CO<sub>2</sub> in P6<sub>2</sub>22 / revPBE / calculated E<sub>g</sub> (direct): 6.417 eV
GaAuF<sub>4</sub> in Cmmm / B3LYP / calculated E<sub>g</sub> (direct): 2.370 eV
CsYCdSe3 in Cmcm, -2% biaxial strain in the (010) plane / HSE06@PBE / calculated E<sub>g</sub> (direct): 2.910 eV; vs measured: CsYCdSe3 (Cmcm): optical gap = 2.54 eV (for light along the 11.1 Å axis, at an unstated temperature, by optical absorption, on a single crystal)
ScGaBN<sub>3</sub> in Amm2 / rVV10 / calculated E<sub>g</sub> (direct): 1.328 eV
TiO<sub>2</sub> in P4<sub>2</sub>/nmc / GW (G0W0@PBE) / calculated E<sub>g</sub> (direct): 3.865 eV; vs measured: TiO2 (anatase, I41/amd): smallest direct gap = 3.98 eV (experiment quoted from earlier work)
Y<sub>2</sub>Te<sub>2</sub>S in R-3m / r2SCAN+rVV10 / calculated E<sub>g</sub> (direct): 1.366 eV
ordered Mo<sub>0.5</sub>W<sub>0.5</sub>Te<sub>2</sub> in C2/m, ε_[010] = -1.5%, uniaxial / PBE0 / calculated E<sub>g</sub> (direct): 1.994 eV
ordered Mg<sub>0.25</sub>Cd<sub>0.5</sub>Zn<sub>0.25</sub>O in P3m1, biaxial ε<sub>∥</sub> = -3%, (0001) plane / PBE+U (remark: doubtful: the gap is so narrow that the bands may be crossed or inverted) / calculated E<sub>g</sub> (direct): 0.081 eV
LiAgClBr in P3m1 / HSE06@PBE / calculated E<sub>g</sub> (direct): 3.374 eV
chalcopyrite MgSiP<sub>2</sub> / GLLB-SC / calculated E<sub>g</sub> (direct): 2.527 eV; vs measured: band gap = 2.34 eV (chalcopyrite, UV-vis-NIR transmittance)
hexagonal LaCl<sub>3</sub>, biaxial ε<sub>∥</sub> = +2.4%, (0001) plane / HSE06@PBE / calculated E<sub>g</sub> (direct): 6.385 eV; vs measured: unstrained LaCl3 (P63/m): band gap = 7.0 eV
SnSiO4 in Fmmm, on the lattice of GeSiO4 / GGA-PBEsol / calculated E<sub>g</sub> (direct): 2.655 eV
ordered In<sub>0.5</sub>Ga<sub>0.5</sub>S<sub>0.5</sub>Se<sub>0.5</sub> in P3m1 / HSE / calculated E<sub>g</sub> (direct): 1.352 eV
ZnTe in F-43m, +1.6% biaxial strain in the (001) plane, other dimensions held / GW (G0W0@PBE) / calculated E<sub>g</sub> (direct): 2.043 eV; vs measured: unstrained ZnTe (F-43m): band gap = 2.26 eV
Mo4S7Se in Cm / r2SCAN+D3(BJ) / calculated E<sub>g</sub> (direct): 1.541 eV
ZrSe<sub>2</sub> in P4<sub>2</sub>/nmc / HSE / calculated E<sub>g</sub> (direct): 1.257 eV; vs measured: ZrSe2 (P-3m1): smallest direct gap = 1.61 eV